DFT results

- Li$_2$FeCoO$_4$ (C2/m): PBEsol Voigt–Reuss–Hill shear modulus 67.04 GPa, polycrystalline Young's modulus (Hill) 171.7 GPa, maximum local spin moment 3.629 μ_B
- Ti3Ag (Pm-3n): PBEsol average volume per atom 16.2 Å3/atom; vs expt.: Ti3Ag (P4/mmm): volume 17.31 Å³/atom (diffraction)
- MoRu$_3$ (P3m1), +3% [0001] uniaxial strain: r2SCAN a-axis lattice constant 2.710 Å, c 36.05 Å, theoretical density 11.56 g/cm³, average nearest-neighbour interatomic distance 2.693 Å, d$_{min}$(Mo–first shell) 2.710 Å, maximum first-shell bond length around molybdenum 3.032 Å
- NbWMo$_2$Se$_8$ (Pmm2), +1.5% (010) biaxial strain: rev-vdW-DF2 (remark: doubtful) N(E) within ~0.4 eV of E$_F$ 0.282 states/eV per atom
- ordered GaP$_{0.75}$Sb$_{0.25}$ (R3m): PBEsol theoretical density 4.643 g/cm³, average nearest-neighbour interatomic distance 2.383 Å, a-axis lattice constant 3.962 Å, c 38.97 Å, average nearest-neighbor distance at the 4-coordinate Ga site 2.432 Å
- NaGa$_4$ (I4/mmm), -1.2% (001) biaxial strain: PBE N(E) within ~0.2 eV of E$_F$ 0.221 states/eV per atom, mean in-plane normal stress in the tension-positive convention -1.035 GPa
- TlGaAs$_2$ (P4/mmm): PET-MAD-S 1.6 (machine-learned potential) C$_{11}$ 67.52 GPa, C$_{12}$ 35.30 GPa, C$_{13}$ 28.21 GPa, C$_{33}$ 69.95 GPa, C$_{44}$ -22.20 GPa
- CuZrN$_2$ (R$\bar{3}$m): PBE average volume per atom 11.2 Å3/atom